Calculated properties

## ZrSi4C5 [P3m1]
GFN1-xTB (tight binding) results
remark: doubtful: the cell is unstable against strain in DFT
C11: 335.7 GPa
C12: 111.0 GPa
C13: 80.22 GPa
C33: 335.8 GPa
C44: -31.01 GPa

## Mn3Si [P63/mmc]
SCAN+rVV10 results
remark: not the ground state
net magnetic moment μ: 1.26 μB/atom

## Co10RhRu5 [C222]
optPBE-vdW results
remark: doubtful
net magnetic moment μ: 0.43 μB/atom

## V2Pt3S5Se5 [P3m1]
MS-B86bl results
net magnetic moment μ: 0.15 μB/atom

## Co2LiIO6 [R3]
DFT-PBEsol results
V/N: 9.7 Å³/atom

## CrCu2Na2Te4 [C2/m]
DFT (r2SCAN) results
V/N: 24.6 Å³/atom

## thulium oxysulfide [P-3m1]
DFT-PBEsol results
a-axis lattice constant: 3.713 angstrom
c: 6.455 angstrom
theoretical density: 8.659 g/cm³
average nearest-neighbor distance ⟨d_NN⟩: 2.336 angstrom
experimental value: a = 3.743, c = 6.523 Å (diffraction), density 8.59 g/cm³ (X-ray)

## α-cristobalite silica [P41212]
DFT-PBEsol results
average electron effective mass: 0.54 m₀
experimental value: SiO2 (amorphous): electron mass 0.5 m_e (film, tunnelling effective mass, thermally grown thin oxide, Fowler-Nordheim tunnelling)

## molybdenum trioxide-II [P21/m], -1.5% biaxial strain in the (001) plane
M06 results
lowest photon energy hν with α ≥ 10 μm⁻¹: 5.041 eV
R at 589 nm: 15.57 %
optical constant n at 589 nm: 2.304
extinction coefficient at 589 nm: 0.000
optical constant n at 193 nm: 3.095
extinction coefficient at 193 nm: 1.334
experimental value: unstrained MoO3 (Pnma): refractive index 2.3

## Al3B3Sb4As2 [P3m1], -0.8% biaxial strain in the (0001) plane
r²SCAN+SOC results
mean density of states in a window of roughly ±0.4 eV centred on E_F: 0.089 states/eV per atom
strain energy E_s: 1.451 meV/atom
average in-plane stress (σ_xx + σ_yy)/2 (tensile > 0): -1.324 GPa

## arsenic triselenide [C2/m], +2% uniaxial strain along [010], other dimensions held
PBE0 results
computed E_g (direct): 1.596 eV
experimental value: unstrained As2Se3 (phase not stated): smallest direct gap 2.2 eV (single crystal, optical absorption and photoconduction)

## Ag7Pb [Fm-3m]
EAM (force field) results
Hill shear modulus: 16.78 GPa
Young's modulus E in the Hill approximation: 47.18 GPa
C11: 92.90 GPa
C12: 79.19 GPa
C44: 30.07 GPa
isotropic Poisson ratio (VRH): 0.406

## GaYbLi [P-6m2]
MACE-MPA-0 (machine-learned potential) results
C44: 14.43 GPa
isotropic Poisson ratio (VRH): 0.277
polycrystalline longitudinal sound velocity: 2.945 km s⁻¹
transverse sound velocity v_t of the polycrystalline aggregate: 1.636 km s⁻¹
Debye temperature from elastic constants: 191.9 K

## chlorine monofluoride [P21/c]
rev-vdW-DF2 results
V/N: 18.6 Å³/atom

## TiP2O6F2 [P-3m1]
r²SCAN+D3(BJ) results
V/N: 12.4 Å³/atom

## Ga2PdF8 [C2/m]
rev-vdW-DF2 results
remark: doubtful
V/N: 12.2 Å³/atom

## MnCr2SiSe6 [R3], -1% biaxial strain in the (0001) plane
DFT (r2SCAN) results
largest local magnetic moment (spin contribution): 4.388 μB
strain energy E_s: 1.854 meV/atom
average in-plane stress (σ_xx + σ_yy)/2 (tensile > 0): -1.461 GPa

## ordered YSc0.5Al0.5N2 [C2/m]
DFT-PBEsol results
wavenumber of the lowest-lying optical phonon at the Brillouin zone centre (negative if imaginary): 99.65 1/cm

## In6N2P3Sb [Pm]
DFT-PBEsol results
mean density of states in a window of roughly ±0.4 eV centred on E_F: 0.113 states/eV per atom

## WNb [Cmmm]
mBEEF results
mean density of states in a window of roughly ±0.2 eV centred on E_F: 0.563 states/eV per atom
mean carrier speed at the Fermi energy: 8.246 10⁵ m/s

## V3Ru2 [P4/mmm], +1% biaxial strain in the (110) plane
DFT-PBEsol results
mean density of states in a window of roughly ±0.2 eV centred on E_F: 1.159 states/eV per atom
average in-plane stress (σ_xx + σ_yy)/2 (tensile > 0): 3.915 GPa

## Al2Co3Ta [P4/mmm]
DFT (LDA) results
computed bandgap: 0.00 eV

## scheelite lutetium orthovanadate, +0.8% biaxial strain in the (001) plane
DD-RSH-CAM results
computed bandgap: 5.52 eV
experimental value: unstrained LuVO4 (I41/amd): band gap 3.79 eV (normal-incidence reflectance maximum)

## VTa3C2P2 [P-3m1]
DFT-PBEsol results
ΔE_f: -0.83 eV atom⁻¹